{"formula": "HgO", "sg": "Cmcm", "xc": "QSGW", "calculated band gap [eV]": 3.8, "experiment": "HgO (Pnma): band gap 2.19 eV (powder, photoconductivity)"}